First-principles data

At the DFT (r2SCAN) level, NaIrSn4 (I4/mcm) shows a calculated E$_{g}$ of 0.00 eV.
At the hybrid DFT (HSE06) level, Ag$_{5}$BiSe$_{4}$ (P2/m, monoclinic) shows a calculated E$_{g}$ of 0.46 eV.
According to DFT (r2SCAN), CdZnNCl (P3m1) has an E$_{form}$ of -0.23 eV atom⁻¹.
At the DFT (r2SCAN) level, CuAu-I-type MnPd shows an incompressibility of 143 GPa.
At the DFT (PBE) level, MnCoB (Fmmm, orthorhombic) shows a total magnetic moment per atom of 0.75 μB/atom.
According to r2SCAN+U, YMn7O12 (Im-3) has a volume per atom of 10.3 Å3/atom.
According to r2SCAN+rVV10, BaTa$_{2}$Se$_{3}$S (Cmm2, orthorhombic) has a total magnetic moment per atom of 0.00 μB/atom.
At the hybrid DFT (HSE06) level, calcium disulfate (P2$_{1}$, monoclinic) shows a calculated lowest direct bandgap of 7.73 eV.
According to DFT (r2SCAN), NaZnScF$_{6}$ (R3, rhombohedral) has a volume per atom of 13.5 Å3/atom.
At the r2SCANh level, Na2Mn2Cl7 (C2/m) shows a calculated lowest direct bandgap of 0.82 eV and a density ρ of 2.58 g/cm^3.
According to DFT (PBE), Ti2Nb7Ga (P4/mmm) has an elastic shear modulus of 25 GPa and an E of 72 GPa.
At the DFT (r2SCAN) level, inverse spinel magnesium thioindate (Imma, orthorhombic) shows an incompressibility of 74 GPa.
According to r2SCAN+U, Ca2MoO4 (C2/m) has a density ρ of 3.87 g/cm^3 and an E$_{hull}$ (compound itself excluded from the hull) of 45 meV per atom.
At the r2SCAN+rVV10 level, Ca2Cl3F (P42/mcm) shows a total magnetic moment per atom of 0.00 μB/atom.
According to DFT (PBE), YNiZn (Pnma, orthorhombic) has a volume per atom of 18.0 Å3/atom.
At the diffusion Monte Carlo on cohesion (with LDA's fixed nodes) level, YBO$_{2}$Se (Cmc2$_{1}$, orthorhombic) shows an atomisation energy per atom calculated with diffusion QMC of 6.46 eV atom⁻¹.
According to DFT (r2SCAN), LaYGe3 (Cmme) has a density ρ of 6.10 g/cm^3, an E$_{hull}$ (compound itself excluded from the hull) of 33 meV per atom, a cohesive energy of 4.77 eV atom⁻¹ and a N(E$_{F}$) of 0.30 per eV per atom.
Measurements on MnO (Fm-3m) find a band gap of 4.13 eV (powder, UV-vis spectroscopy). At the r2SCAN+U level, manganous oxide (P6$_{3}$/mmc, hexagonal) shows a calculated E$_{g}$ of 2.10 eV.
According to DFT (PBE), LaPt2B (P6222) has a density ρ of 12.49 g/cm^3, an E$_{hull}$ (compound itself excluded from the hull) of -12 meV per atom, a cohesive energy of 6.31 eV atom⁻¹ and a N(E$_{F}$) of 0.28 per eV per atom.
At the hybrid DFT (HSE06) level, K$_{3}$OI (Pm$\bar{3}$m, cubic) shows a calculated E$_{g}$ of 2.37 eV.
At the r2SCAN+rVV10 level, NaBaAu2Sb2 (P-3m1) shows an E$_{form}$ of -0.69 eV atom⁻¹.
At the r2SCAN+U level, Cr$_{3}$WO$_{5}$N (P1, triclinic) shows a calculated E$_{g}$ of 1.59 eV.
At the DFT (r2SCAN) level, calcium thioaluminate (I$\bar{4}$, tetragonal) shows a clamped-ion permittivity ε$_{∞}$ computed with the r2SCAN functional of 4.33.
According to r2SCAN+rVV10, RbCoGe$_{2}$O$_{6}$ (Cmcm, orthorhombic) has a calculated E$_{g}$ of 2.57 eV.